Crystal & Space group & experimental value & Method & Remark & v_t (polycrystal) [km/s] & Debye temperature derived from elastic moduli [K] \\
\hline
Au2 Ga1 In3 Ti2 & Fmmm, no. 69 & - & PET-MAD-S 1.6 (machine-learned potential) & - & 1.852 & 234.3 \\
Hf1 Mn1 Nb2 & Immm, no. 71 & - & DFT-PBEsol & - & 2.389 & 314.6 \\
Hg6 S2 Se3 Te1 & P1, no. 1 & - & PET-MAD-S 1.6 (machine-learned potential) & - & 1.295 & 140.9 \\
I4 In1 Na2 Tl1 & P2/m, no. 10 & - & DFT-PBEsol & - & 1.219 & 122.2 \\
AlGaV2O8 & Cm & - & MACE-MPA-0 (machine-learned potential) & - & 3.817 & 562.8 \\
Mo6 Ta2 Ti1 Zr1 & Amm2, no. 38 & - & MACE-MPA-0 (machine-learned potential) & - & 2.625 & 343.3 \\
Cd1 Mg4 O6 Zn1 & Pm, no. 6 & - & SevenNet-l3i5 (machine-learned potential) & - & 2.948 & 392.9 \\
VNb & Cmmm & VNb (alloy, Im-3m): Debye temperature = 300 K (calorimetric, T³ term of normal-state heat capacity) & DFT-PBEsol & doubtful & 1.921 & 261.6 \\
Cu1 La2 Pt1 & Amm2, no. 38 & - & DFT-PBEsol & - & 1.326 & 154.4 \\
B2 Li2 S1 Se1 Te2 & C2, no. 5 & - & DFT-PBEsol & - & 2.480 & 308.3 \\
Ag2 Au1 Pd2 Sn1 & P1, no. 1 & - & PET-OMat-S (machine-learned potential) & - & 1.481 & 191.9 \\
Ga1 P1 S1 Se3 & P1, no. 1 & - & DFT-HSE06 & - & 1.956 & 216.7 \\
Sn4SiGe5 & R3m & - & PET-OMat-S (machine-learned potential) & - & 2.410 & 261.1 \\
Au1 Se4 W1 & P2/m, no. 10 & - & DFT-PBEsol & - & 1.655 & 193.2 \\
Cr2 Sb2 Sr1 & P-3m1, no. 164 & - & DFT-PBEsol & - & 1.984 & 221.0 \\
Cu1 Pt3 & Pmmm, no. 47 & - & DFT-r2SCAN & - & 1.779 & 245.2 \\
Ga2 Gd1 Ir6 Y3 & R3m, no. 160 & - & SevenNet-l3i5 (machine-learned potential) & - & 1.862 & 237.8 \\
Au2 Cs4 P1 Sb1 & Amm2, no. 38 & - & DFT-PBEsol & - & 0.938 & 94.35 \\
La1 P4 Y3 & Pm-3m, no. 221 & - & DFT-PBEsol & - & 3.464 & 400.5 \\
V2Mn3Al & P4/mmm & - & DFT-PBEsol & - & 3.840 & 561.6 \\
LuScAs2O8 & I-4 & - & Hartree-Fock & - & 3.716 & 555.3 \\
Eu1 Fe1 Ge3 & I4mm, no. 107 & - & DFT-r2SCAN & - & 2.263 & 282.1 \\
Al1 In4 Sb5 & I-4m2, no. 119 & - & DFT-r2SCAN & - & 2.132 & 218.1 \\
Mn3 S2 Te2 Zn1 & Pm, no. 6 & - & DFT-PBEsol & - & 1.718 & 201.6 \\